| compound | space group | case | theory | result | experiment |
|---|---|---|---|---|---|
| Li4ZrS4 | C2/m | - | r²SCAN | mass that the first step takes up as O2 12.9 % | - |
| Sn$_{2}$ZnCo$_{3}$ | P6/mmm | - | r²SCAN | volume 17 Å³ per atom | - |
| Ni$_{12}$Ca$_{2}$As$_{7}$ | P$\bar{6}$ | - | r²SCAN | density 7.60 g/cm³; energy above competing phases 7 meV/atom; cohesive energy 4.30 eV/atom; states at Fermi level 0.71 per eV per atom | - |
| Sc2Nb2CuP4 | P-6m2 | - | r²SCAN | volume 16 Å³ per atom | - |
| AgLi$_{2}$As | F$\bar{4}$3m | - | GGA-PBE | theoretical band gap 0.0 eV | - |
| PtNa$_{2}$H$_{6}$ | Fm$\bar{3}$m | - | GGA-PBE | theoretical least direct gap 4.34 eV | - |
| In$_{4}$CoMgBa | P4/mmm | - | r²SCAN | magnetisation 0.00 T; size of the spin polarisation at Fermi level 0.0 % | - |
| KPS$_{3}$ | R3m | - | DD-r2SCANH | theoretical band gap 4.7 eV | - |
| ThZn$_{2}$Se$_{4}$ | Cccm | - | r2SCAN+rVV10 | Debye mean of the sound speeds 2.53 km/s; highest sound speed in any direction 4.30 km/s; lowest sound speed in any direction 1.88 km/s; acoustic impedance of a polycrystal 27.8 MRayl; least lattice thermal conductivity at 300 K by Cahill's model 0.55 W/(m K) | - |
| Pd$_{2}$Tl$_{5}$F$_{13}$ | I4/mmm | - | r²SCAN | net moment 0.0 μB per atom | - |
| GdBiI6 | R-3 | - | r2SCAN+rVV10 | volume 46 Å³ per atom | - |
| K2Be5H12 | P1 | no spin | r²SCAN | energy of formation -0.2 eV per atom | - |
| BiNiO$_{4}$B | Pnma | - | r2SCAN+U | theoretical least direct gap 3.29 eV | - |
| Ag3Zr2F14 | C2/m | - | r²SCAN | energy of formation -2.7 eV per atom | - |
| CaO$_{2}$ | P6$_{3}$/mmc | - | optB86b-vdW | energy of formation -2.0 eV per atom | CaO2 (I4/mmm): formation enthalpy = -157.5 kcal/mol |
| TlMgLa | P6$_{3}$mc | - | GGA-PBE | density 7.00 g/cm³; energy above competing phases 27 meV/atom; cohesive energy 2.93 eV/atom; states at Fermi level 0.17 per eV per atom | - |
| MoH | P6$_{3}$/mmc | - | GGA-PBE | bulk modulus 260 GPa | - |
| VSrHO$_{2}$ | P4/mmm | - | r²SCAN | density 5.04 g/cm³; energy above competing phases -34 meV/atom; cohesive energy 5.18 eV/atom | - |
| RuNiLaBaO$_{6}$ | R3 | - | r²SCAN | largest atomic moment 1.60 μB; magnetisation 0.00 T; lead of parallel spins over the best other order -29 meV per magnetic atom | - |
| palmierite-type Nb$_{2}$Ba$_{3}$O$_{8}$ | - | compare: mixture | GGA-PBEsol | volume in PBEsol 16.98 Å³ per atom; formation energy in PBEsol -2.955 eV per atom | volume = 17.29 Å³/atom (diffraction) |
| CoRbGe$_{2}$O$_{6}$ | Cmcm | - | HSE06 | theoretical band gap 4.9 eV | - |
| MnCu$_{2}$F$_{6}$ | P2$_{1}$/c | - | PBE+U | theoretical least direct gap 0.66 eV | - |
| Li$_{2}$C | C2/m | - | r²SCAN | volume 10 Å³ per atom | - |
| BaTlNaO$_{3}$ | C2/c | - | r2SCAN+rVV10 | density 7.13 g/cm³; energy above competing phases 1 meV/atom; cohesive energy 4.16 eV/atom | - |